Calculations on ordered ZnTe₀.₂₅S₀.₂₅Se₀.₅ (P3m1, no. 156) ((0001) plane strained biaxially by -1%) with PET-OMAD-S (machine-learned potential) yield a volume of 22.6 Å³ per atom.
When unstrained PbS (Fm-3m) is measured, the volume is 26.06 Å³/atom (250 K, diffraction). Calculations on galena (lead sulphide) ((001) plane strained biaxially by +1.5%) with r2SCAN meta-GGA yield a volume of 27.3 Å³ per atom.
With GGA-PBEsol, we obtain for Ga₂Al₂N₃P (Pm, no. 6) a volume of 12.9 Å³ per atom.
With r2SCAN meta-GGA, we obtain for ZrTi7N4 (Amm2) (-2% uniaxial strain along [001]) a volume of 12.6 Å³ per atom.
Calculations on HfSnO₄ (hafnium tin oxide) (Cmmm, no. 65) (-2% axial strain in the [010] direction) with GGA-PBEsol yield a volume of 12.1 Å³ per atom.
With PBE+U, we obtain for LiCr₃Fe₂O₈ (lithium chromium iron oxide) (R3m, no. 160) a volume of 10.7 Å³ per atom.
With r2SCAN meta-GGA, we obtain for intermetallic Pt₂Al₃ (P3̄m1, no. 164) a volume of 15.9 Å³ per atom.
With CHGNet 0.3.0 (machine-learned potential), we obtain for MgCuMn₄O₈ (magnesium copper manganese oxide) (F4̄3m, no. 216) a volume of 11.1 Å³ per atom.
With GGA-PBEsol, we obtain for Pr2AuO4 (I4/mmm) a volume of 14.1 Å³ per atom.
With SevenNet-0+D3(BJ) (machine-learned potential), we obtain for YLuO3 (R-3c) a volume of 13.8 Å³ per atom.
Calculations on SrCdNi₄O₈ (strontium cadmium nickel oxide) (Imm2, no. 44) with PBE+U yield a volume of 13.3 Å³ per atom.
Calculations on B₄N₃P (Cm, no. 8) with GGA-PBEsol yield a volume of 7.3 Å³ per atom.
With PBE+D3(BJ), we obtain for WMo₂ReS₈ (tungsten molybdenum rhenium sulfide) (P3m1, no. 156) ((0001) plane strained biaxially by +1%) a volume of 17.4 Å³ per atom.
Calculations on Na4Mg2SeS3 (Fmm2) with r2SCAN meta-GGA yield a volume of 25.3 Å³ per atom.
With PET-OMAD-S+D3(BJ) (machine-learned potential), we obtain for CuAu-I Al₀.₅Ga₀.₅As (-0.5% axial strain in the [100] direction) a volume of 22.1 Å³ per atom.
With GGA-PBE, we obtain for Ga₂AlSb₃ (gallium aluminum antimonide) (P3m1, no. 156) a volume of 30.0 Å³ per atom.
As measured, unstrained Si2N2O (Cmc21) has a volume of 11.82 Å³/atom (diffraction). Calculations on Si2N2O (Cmc21) (+1.2% uniaxial strain along [100]) with DFT-LDA yield a volume of 11.9 Å³ per atom.
Calculations on ordered W₀.₂₅Mo₀.₇₅S₂ (Pmm2, no. 25) ((010) plane strained biaxially by +2%) with r2SCAN+rVV10 yield a volume of 18.7 Å³ per atom.
Calculations on Zr₃NiSi₄ (zirconium nickel silicide) (Pm, no. 6) with GGA-PBEsol yield a volume of 16.2 Å³ per atom.
Calculations on Ge3Si (P3m1) with GGA-PBE yield a volume of 22.8 Å³ per atom.
With MACE-MPA-0 (machine-learned potential), we obtain for TiHf₂NbO₈ (titanium hafnium niobium oxide) (P2, no. 3) (-0.75% axial strain in the [010] direction) a volume of 13.5 Å³ per atom.
With GGA-PBE, we obtain for Ga5AlPAs5 (Pm) a volume of 23.2 Å³ per atom.
Calculations on intermetallic FePd₂PtNi₄ (P4mm, no. 99) (+1.5% axial strain in the [001] direction) with r2SCAN meta-GGA yield a volume of 12.6 Å³ per atom.
When unstrained AuCu (P4/mmm) is measured, the volume is 14.39 Å³/atom (diffraction). Calculations on AuCu I ((001) plane strained biaxially by +1%) with EAM (force field) yield a volume of 14.4 Å³ per atom.
With GGA-PBEsol, we obtain for ordered Ga₀.₇₅Al₀.₂₅P₀.₇₅Sb₀.₂₅ (P3m1, no. 156) ((101̄0) plane strained biaxially by +1.5%) a volume of 22.6 Å³ per atom.
With GGA-PBE, we obtain for ZrSO₅ (Pnma, no. 62) a volume of 16.5 Å³ per atom.
Calculations on HfSi₃C₄ (P3m1, no. 156) (P = 15 GPa) with GGA-PBE yield a volume of 11.0 Å³ per atom.
Calculations on Pb8SSe7 (Amm2) (-1% uniaxial strain along [100]) with GFN1-xTB (tight binding) yield a volume of 25.7 Å³ per atom.
Calculations on intermetallic Co₂Ir (I4/mmm, no. 139) (P = 5 GPa) with PW91 yield a volume of 12.0 Å³ per atom.
Calculations on ordered CdSe₀.₅Te₀.₅ (P3̄m1, no. 164) with GGA-PBE yield a volume of 26.3 Å³ per atom.
Calculations on In₂GaN₃ (indium gallium nitride) (Pm, no. 6) (+1.2% axial strain in the [010] direction) with GGA-PBEsol yield a volume of 14.1 Å³ per atom.
With PET-OMat-S (machine-learned potential), we obtain for FeGe₃SeSTe₂ (Pm, no. 6) (remark: not the ground state) a volume of 25.4 Å³ per atom.